Calculated properties

Within PBE+D3, a neutral Cl vacancy (6-fold site) in Suzuki-type Li6MgCl8 (Fm-3m) (30-atom cell) is found to have a theoretical largest eigenvalue gap in the neighborhood of the Fermi level of 3.783 eV and a theoretical HOMO-LUMO energy gap ΔEHL of 0.319 eV.

As substituting for Te in TlGaSeTe (P-6m2) (substitution level 1/8) was studied in PET-OMat-S+D3(BJ) (machine-learned potential), where its substitutional energy equals 0.88 eV.

ordered TaS₀.₅Se₁.₅ (P3m1) was studied in BLYP (remark: doubtful), where its electronic density of states near the Fermi level (within about 0.4 eV) equals 0.661 states/eV per atom.

Within PET-OMat-S+D3(BJ) (machine-learned potential), a neutral In-on-Ga antisite in InGaS3 (R32) (30-atom cell, from the pure elements) is found to have a ΔEf of -0.07 eV.

Within r2SCAN+rVV10, a two-dimensional structure of ordered AlSe₀.₅S₀.₅ (P6₃mc) (3 ML) (remark: doubtful) is found to have an ionization potential (IP) of 5.89 eV.

ordered MgGa₀.₅Al₁.₅O₄ (R-3m) was studied in PBEsol, where its mass density equals 3.978 g/cm³, its mean nearest-neighbour (NN) spacing equals 1.934 Å, its unit cell dimension a equals 5.759 Å, its unit-cell edge length c equals 14.27 Å and its average distance d_avg from Mg to the 4 nearest atoms equals 1.953 Å.

Within PBE, As substituting for Ge (next to 5 Ge, 3 Nb and 2 Ta) in Ta₂NbGe₆ (C222) (substitution level 1/24) is found to have an electronic density of states near the Fermi level (within about 0.4 eV) of 0.348 states/eV per atom.

Within r2SCAN, Cl substituting for C in rocksalt niobium carbide (Fm-3m) (x_Cl = 12.5%) is found to have an electronic density of states near the Fermi level (within about 0.4 eV) of 0.439 states/eV per atom.

A neutral S vacancy in Zn2SSe (R3m) (28-atom cell) was studied in HSE06@PBE, where its theoretical largest eigenvalue gap in the neighborhood of the Fermi level equals 2.610 eV and its theoretical HOMO-LUMO energy gap ΔEHL equals 2.610 eV.

A (100) slab of La₂Ni₂In (P4/mbm) (3.8 Å thick) was studied in r2SCAN (remark: doubtful: it includes the strain energy of another functional's geometry), where its γ_surf equals 0.98 J/m2.

Within LDA, Ti substituting for Sn in AgSnSe₂ (silver tin diselenide) (R-3m) (x_Ti = 25%) is found to have an electronic density of states near the Fermi level (within about 0.4 eV) of 0.301 states/eV per atom.

Within LDA, ordered Cd₀.₅Zn₀.₅Se (P3m1) is found to have a theoretical energy band gap of 0.57 eV. In experiments on Cd0.5Zn0.5Se (alloy, F-43m), the band gap is 2.1 eV (experimental value quoted from Adachi's 2009 compilation).